Calculated properties

Compound & Symmetry & Case & Functional & Remark & Result & observed \\
\hline
rhombohedral double perovskite Ba$_2$BiO$_6$Ta & - & $\mathrm{Li_{Ta}}$, 1 in every 4 substituted & HISS & - & calculated largest gap near E$_F$ 1.519 eV; calculated HOMO-LUMO gap 0.000 eV; net spin magnetic moment per cell 2 μB; largest atomic spin magnetic moment 0.240 μB & Ba2BiO6Ta (R-3): band gap = 3.2 eV (film, 40 nm, optical absorption) \\
Al$_8$As$_6$PSb & Pmm2, No. 25 & $\mathrm{Se_{Sb}}$, 1 in every 4 substituted & HSE06 & - & calculated largest gap near E$_F$ 1.649 eV; calculated HOMO-LUMO gap 0.000 eV & - \\
HfS$_6$SnTi & - & isolated sheet & HISS+SOC & - & calculated largest gap near E$_F$ 1.750 eV; calculated HOMO-LUMO gap 1.750 eV & - \\
Cd$_4$S$_3$Se & P$\bar{4}$m2, No. 115 & - & r2SCAN & - & calculated largest gap near E$_F$ 1.354 eV; calculated HOMO-LUMO gap 1.354 eV & - \\
AgCrO3F & C2/m & N substituting for O (1-fold site), 8.33% N & HSE06+D3(BJ) & doubtful & calculated largest gap near E$_F$ 1.450 eV & - \\
delafossite LaCuO2 & R-3m & Al substituting for Cu, 1 in 8 & B3LYP & - & calculated largest gap near E$_F$ 2.650 eV; calculated HOMO-LUMO gap 2.650 eV & - \\
BC$_3$K$_2$N$_3$ & Fdd2, No. 43 & $\mathrm{Se_{N}}$ (4-fold site), 1 in every 12 substituted & PBEsol & - & calculated largest gap near E$_F$ 0.927 eV; calculated HOMO-LUMO gap 0.927 eV & - \\
AgI$_2$Rb & I$\bar{4}$m2, No. 119 & - & DD-r2SCANH & - & calculated largest gap near E$_F$ 4.464 eV; calculated HOMO-LUMO gap 4.464 eV & - \\